DFT (PBE) predicts that Sm3NiGaS7 (P63) has a cell length a of 9.744 Å and a c lattice constant of 6.218 Å. Measurements on it find a = 9.68 Å (powder XRD).